ScCu2InO4 (P-3m1), Mg substituting for Cu, 12.5% Mg | PBE (remark: doubtful) | net magnetic moment of the simulation cell (spin only) 0.125 Bohr magnetons | maximum local spin moment 0.005 Bohr magnetons
CuPN2 (I-42d), (110) surface, 6.2 Å film | LDA | surface energy γ 1.95 J/m²
HfZrTiSe6 (P3m1), Sb substituting for Zr, 1 in 4 | rev-vdW-DF2 | electronic DOS in a window of about ±0.4 eV centered on the Fermi energy 0.265 states/eV per atom
CoPd(100) (Pmmn), t<sub>film</sub> = 7.9 Å | optB88-vdW | work function Φ 4.49 eV
PtNi<sub>6</sub> (C2/m) | MEAM (force field) | B<sub>0</sub> 198 GPa
NaLi<sub>5</sub>MnCl<sub>8</sub> (Immm) | MACE-MPA-0 (machine-learned potential) | average volume per atom 19.7 Å³ per atom
CaCd<sub>2</sub>C<sub>3</sub>N<sub>6</sub>(010) (C2/m), t<sub>film</sub> = 10.7 Å | LDA | IP 5.65 eV
Ba<sub>3</sub>Al<sub>2</sub>Si<sub>2</sub> (Immm) | PBEsol | lattice parameter a 4.269 Å | b-axis length 5.019 Å | c-axis lattice parameter 19.89 Å [observed: a = 4.204, b = 5.081, c = 19.57 Å (diffraction, on the paper's own axes)]
SrCaIr<sub>3</sub>O<sub>8</sub> (R3m), neutral Ca on the Ir site (CaIr), cell size N<sub>atoms</sub> = 26 | BLYP | electronic DOS in a window of about ±0.4 eV centered on the Fermi energy 0.540 states/eV per atom
TiSn<sub>2</sub>O<sub>6</sub> (C222) | PBEsol (remark: doubtful: the cell and its end members may not have kept one structure) | energy relative to the composition-weighted average of TiO<sub>2</sub> and SnO<sub>2</sub> in their P6222 forms -16.06 meV atom⁻¹
Na3Cl2I (P-3m1), (11-20) surface, 8.5 Å film | PBE | conduction band minimum below the vacuum level 2.28 eV
FeSb(10-10) (P6<sub>3</sub>/mmc), t<sub>film</sub> = 3.4 Å | PBEsol | total magnetic moment per atom 1.17 μB/atom